Calculated properties

Crystal, Symmetry, measured, Method, Lattice constant a [Å], Lattice constant b [Å], Lattice constant c [Å], Density [g/cm³], Mean distance to the nearest neighbour [Å], Shortest distance between two atoms [Å]
orthorhombic TaPt2, "Cmcm, #63", "a = 8.403, b = 4.785, c = 4.744 Å (diffraction, on the paper's own axes)", r²SCAN, 8.434, 4.809, 4.767, 19.62, 2.718, 2.718